compound, space group, case, theory, remark, result, experiment
Ga4Zr3O12 (gallium zirconium oxide), No. 125, (110)-oriented surface, r2SCAN meta-GGA, -, surface energy per unit area 1.4 J m-2, -
PtTiO4, Cmmm, temperature: 300, r²SCAN+U, -, "lattice thermal conductivity along the most conductive direction at 300 K (BTE, r2SCAN+U) 44.97 W/mK; average κ_L at 300 K without isotope scattering (r2SCAN+U, phonon BTE) 27.33 W/mK; Γ_4ph/Γ_total of heat-carrying phonons at 300 K (r2SCAN+U, BTE) 7.3 %; r2SCAN+U BTE phonon MFP at 50% thermal conductivity accumulation at 300 K 52.5 nm; lattice thermal conductivity along the a axis at 300 K from the Boltzmann transport equation with r2SCAN+U 18.70 W/mK; b-axis lattice thermal conductivity κ_l at T = 300 K from Boltzmann transport theory at the r²SCAN+U level 17.67 W/mK", -
KBaSnNbO6, No. 216, -, r2SCAN meta-GGA, -, clamped-ion permittivity ε_∞ computed with the r2SCAN functional 4.49, -
RbLi2I3 (rubidium lithium iodide), No. 31, -, DD-r²SCANH with spin-orbit coupling, -, E_g^dir − E_g (DD-r2SCANH) 0.00 eV, -
Ba4Zr3TiO12, P4/mmm, -, "r²SCAN with the gap of HSE06, with independent particles", -, highest principal refractive index n_max (532 nm) 2.16, -
beta-GaS, P63/mmc, -, r2SCAN meta-GGA, -, shear modulus μ 17 GPa; tensile modulus 42 GPa, -
ScRh2In, P63/mmc, -, r2SCAN meta-GGA, -, volume per atom 18 A^3/atom, -
CdIn2PbP4 (cadmium indium lead phosphide), No. 82, (100)-oriented surface, r²SCAN+rVV10, may be polar, surface energy per unit area 0.9 J m-2, -
SrPbAl4O8, Pmn21, -, r2SCAN meta-GGA, -, computed minimum direct energy gap 4.71 eV, -
(100)-oriented intermetallic Cs2Zn3Sn2 surface, No. 199, -, r2SCAN meta-GGA, -, surface energy per unit area 0.3 J m-2, -
IrSiSe, P21/c, "temperature: 300, grain: 20", Boltzmann equation in r²SCAN+rVV10, -, "mean κ_lat at T = 300 K obtained by solving the phonon Boltzmann equation with r2SCAN force constants 27.16 W/mK; lattice thermal conductivity along the least conductive direction at 300 K (BTE, r2SCAN) 23.85 W/mK; ratio of maximum to minimum directional lattice thermal conductivity at 300 K from the Boltzmann transport equation with the r2SCAN functional 1.26; average phonon linewidth-to-frequency ratio at 300 K from the Boltzmann transport equation with r2SCAN 0.38 %; off-diagonal share of the lattice thermal conductivity at 300 K from r2SCAN Boltzmann transport 0.29 %; average lattice thermal conductivity at 300 K for a grain size of 20 nm (r2SCAN+rVV10) 4.58 W/mK", -
ScCoB4, Cmmm, spin-orbit: if heavy, anisotropic Eliashberg theory in r²SCAN, -, "superconducting transition temperature from anisotropic Eliashberg theory in r2SCAN, including any correction for spin-orbit coupling 0.1 K", -
LiFeO2 (lithium iron oxide), No. 33, -, r²SCAN+U, without LO-TO splitting, highest Γ-point phonon frequency 687 cm⁻¹, -
Ca2HBr2F, No. 137, -, r²SCAN+rVV10, -, density ρ 3.68 g/cm³; energy above the lowest-energy combination of other phases 7 meV/atom; cohesive energy E_c 4.20 eV per atom, -
(010)-oriented Hf2GeSiTe2 surface, No. 49, -, r2SCAN meta-GGA, -, WF 4.8 eV, -
VO (vanadium oxide), No. 59, start: r²SCAN, spin-polarised G₀W₀@r²SCAN, -, lowest empty d level relative to the conduction band minimum (G0W0 on top of r²SCAN) 0.12 eV, -
SnO2 (tin oxide), No. 87, -, HSE06 hybrid DFT, -, computed minimum direct energy gap 3.92 eV; computed band-gap energy (incl. SOC) 3.75 eV, "SnO2 (P42/mnm): band gap 3.5 eV (approximate), band gap 3.6 eV (300 K, optical)"
Sr2LaY2Se4I2, No. 164, -, "r²SCAN+rVV10, from the optical spectrum", -, intraband plasma energy ħω_p 2.76 eV, -
NaIn5Te8 (sodium indium telluride), No. 119, -, r²SCAN+rVV10, -, shear modulus μ 9 GPa; tensile modulus 24 GPa, -
TlAgTi2V2O10, No. 33, -, r²SCAN+U, -, ΔH_f -2.4 eV per atom, -
Ti3Ru3AsP2, Pnma, (120) surface, r²SCAN+rVV10, -, surface energy per unit area 2.3 J m-2, -
Hf(CN2)2, No. 60, -, r2SCAN meta-GGA, -, electron effective mass for density of states calculations 1.22 m_e; hole density-of-states effective mass 1.71 m_e; minimum CB to CB+1 separation ΔE_min around the CBM 0.14 eV; effective electron mass m_n* in the direction of lowest mass 0.60 m_e; m*_e along the heaviest axis 2.45 m_e; energy separation between the CBM and the opposite-spin conduction band edge 0.00 eV, -
ZnGeAs2, No. 115, temperature: 300, Boltzmann equation in r²SCAN, -, average phonon linewidth-to-frequency ratio at 300 K from the Boltzmann transport equation with r2SCAN 0.73 %; off-diagonal share of the lattice thermal conductivity at 300 K from r2SCAN Boltzmann transport 0.28 %, -
Sc3B3N, No. 12, -, DFT (PBEsol), -, shear modulus μ 157 GPa; tensile modulus 362 GPa, -
ScGaO3 (scandium gallium oxide), No. 12, -, DD-RSH-CAM with spin-orbit coupling, -, "computed bandgap difference (lowest direct − fundamental, DD-RSH-CAM) 0.00 eV", -
LiCuO2, I41/amd, -, r²SCAN+U+rVV10, -, bulk modulus B_0 146 GPa, -
ordered SnTe0.2S0.8, No. 36, -, perturbation theory (r²SCAN), -, clamped-ion permittivity ε_∞ used for AMSET transport calculations 12.5, -
Ta2MoO8 (tantalum molybdenum oxide), No. 35, -, HSE06 hybrid DFT, -, computed energy band gap 2.8 eV, -
VO2F, Cc, -, r2SCAN meta-GGA, -, hydrostatic piezoelectric coefficient d_h 25.3 pC/N; highest piezoelectric charge constant in shear 88.8 pC/N; max. thickness-shear k² 40.6 %, -
Na6(XeO6)(O2), No. 148, -, r2SCAN meta-GGA, -, volume per atom 14 A^3/atom, -
BiCl3 (bismuth chloride), No. 12, -, r2SCAN meta-GGA, -, volume per atom 33 A^3/atom, BiCl3 (Pna21): volume 27.58 Å³/atom (diffraction)
ThV4O12 (thorium vanadium oxide), No. 60, -, r2SCAN meta-GGA, -, volume per atom 18 A^3/atom, -